{"formula": "Sc2AlN", "sg": "P63/mmc", "xc": "r2SCAN", "reflectance at 450 nm [%]": 46, "reflectance at 550 nm [%]": 44, "reflectance at 633 nm [%]": 42, "reflectance at 650 nm [%]": 43}
{"formula": "Mn2WO5", "sg": "C2/c", "xc": "r²SCAN+U", "elastic stiffness C11 [GPa]": 202, "elastic stiffness C12 [GPa]": 117, "elastic stiffness C13 [GPa]": 116, "elastic stiffness C22 [GPa]": 197, "elastic stiffness C23 [GPa]": 105, "elastic stiffness C33 [GPa]": 267}
{"formula": "MgGaSnS4", "sg": "Imma", "xc": "HSE06", "computed band gap including spin-orbit coupling [eV]": 0.00}
{"formula": "orthorhombic RbPuSbO6", "sg": "Imma", "xc": "r2SCAN", "absolute local spin moment on Pu including SOC [μ_B]": 1.82}
{"formula": "tetragonal FeNi5Pd2", "sg": "I4/mmm", "xc": "r2SCAN", "ρλ product along the least favorable axis [×10⁻¹⁶ Ω m²]": 13.2, "charge-current spin polarization Pj [%]": 56}
{"formula": "8-MnP4", "sg": "C2/c", "xc": "r2SCAN", "band-gap shift per unit pressure [meV/GPa]": 9.8, "computed slope of Eg versus the natural logarithm of volume [eV]": -1.39, "computed rate of change of the minimum vertical gap with the natural logarithm of volume [eV]": -1.39, "bulk modulus under hydrostatic loading [GPa]": 142}
{"formula": "rhombohedral ScTiNi2Sn2", "sg": "R3m", "xc": "r2SCAN", "n(Sc 3d) per atom summed over filled states": 1.8, "band center ε_3d − EF of occupied Sc states [eV]": -1.68, "n(Ti 3d) per atom summed over filled states": 2.8, "band center ε_3d − EF of occupied Ti states [eV]": -1.41, "n(Ni 3d) per atom summed over filled states": 8.9, "band center ε_3d − EF of occupied Ni states [eV]": -1.82}
{"formula": "trigonal LiNiAmF6", "sg": "P-31c", "xc": "r²SCAN+U", "magnetisation μ0M [T]": 0.40}
{"formula": "BaBiO(BO3)", "sg": "C2/m", "xc": "r2SCAN", "n(B 2p) per atom summed over filled states": 1.0, "boron 2p band centre (filled states only, valence band top at zero) [eV]": -4.24, "n(O 2p) per atom summed over filled states": 5.0, "oxygen 2p band centre (filled states only, valence band top at zero) [eV]": -2.27}
{"formula": "monoclinic Pb3Po2I2", "sg": "C2/m", "xc": "r²SCAN+rVV10", "distance between the nearest lead and polonium atoms [angstrom]": 3.16, "distance between the nearest lead and iodine atoms [angstrom]": 3.22}
{"formula": "monoclinic KFeCrF6", "sg": "C2/c", "xc": "r²SCAN+U", "density of states effective mass for electrons [mₑ]": 21, "electron effective density of states (Nc) at 300 K [cm⁻³]": 2.4e+21, "energy offset of the next same-spin conduction band [eV]": 0.00, "energy separation to the opposite-spin conduction band minimum [eV]": 0.75, "density of states effective mass of holes [mₑ]": 34, "valence band effective density of states Nv at 300 K [cm⁻³]": 5.1e+21}
{"formula": "Rb2NbF6", "sg": "P-3m1", "xc": "r2SCAN", "atomic volume [Å3/atom]": 17, "experiment": "volume = 17.03 Å³/atom (293 K, diffraction)"}
{"formula": "K4NiAs2", "sg": "R-3m", "xc": "r²SCAN+rVV10", "effective mass of electrons [mₑ]": 2.60}
{"formula": "orthorhombic WNiPt", "sg": "Imm2", "xc": "r2SCAN", "N(EF) [per eV per atom]": 0.54}
{"formula": "tetragonal Ca2YIn", "sg": "P4mm", "xc": "r2SCAN", "magnetisation μ0M [T]": 0.016, "spin polarisation P(EF) [%]": 4}
{"formula": "monoclinic TlIn2GaCl4", "sg": "P2/m", "xc": "r²SCAN+rVV10", "energy above the convex hull [meV per atom]": 150, "atomization energy per atom [eV per atom]": 2.91, "density [g/cc]": 4.39, "formation energy E_f calculated with spin–orbit coupling (SOC) [eV per atom]": -0.895}